DFT results

Formula & Space group & Case & Functional & Remark & Result & experiment \\
\hline
SrAl2Te4 & I422 & - & DFT (PBEsol) & - & E_form -0.80 eV atom⁻¹ & - \\
hexagonal Mn3Ge & - & biaxial ε_∥ = +2.4%, (0001) plane & HSE06 hybrid DFT & without LO-TO splitting & highest-frequency Γ mode without LO–TO splitting 238 cm^-1 & - \\
LaAl & Pm-3m, #221 & - & WC & - & theoretical energy gap 0.00 eV & LaAl (Cmcm): band gap 0 eV (a metal, no gap) \\
MgGa4O7 & C2/c & at 1.5 GPa & r²SCAN+D3(BJ)-ATM & - & theoretical smallest direct gap 3.413 eV & - \\
AgYTe2 & Pmm2, #25 & - & DFT (PBEsol) & - & lowest optical phonon frequency at Γ (imaginary shown as negative) 27.91 cm^-1 & - \\
AlGaSc4N6 & Amm2, #38 & - & DSH & - & theoretical smallest direct gap 1.979 eV & - \\
FeFrF6 & R-3m, #166 & same cell size and shape as FrRuF6 & r²SCAN+rVV10 & - & theoretical energy gap 2.35 eV & - \\
CdSn4Se5 & I4/m, #87 & - & r2SCAN meta-GGA & - & volume per atom 26.5 A^3/atom & - \\
hexagonal diamond Si & P63/mmc & +0.75% biaxial strain in the (0001) plane & SCC-DFTB (tight binding) & - & volume per atom 20.6 A^3/atom & unstrained Si (Fd-3m): volume 20.02 Å³/atom (300 K, diffraction) \\
InMnAgS3 & P1, #1 & - & PET-OMat-S (machine-learned potential) & - & Θ_D (elastic) 212.1 K & - \\
Ag6As2O6SeS & R3, #146 & - & r2SCAN meta-GGA & - & density ρ 5.949 g/cm³; average nearest-neighbour interatomic distance 1.927 Å; a-axis length 8.808 Å; cell length c 12.51 Å; mean distance between the As site and its first-shell neighbors 2.381 Å & - \\
MoHfTaS6 & P3m1, #156 & same cell size and shape as TaTiMoS6 & r²SCAN+D3(BJ) & - & lowest optical phonon frequency at Γ (imaginary shown as negative) 20.60 cm^-1 & - \\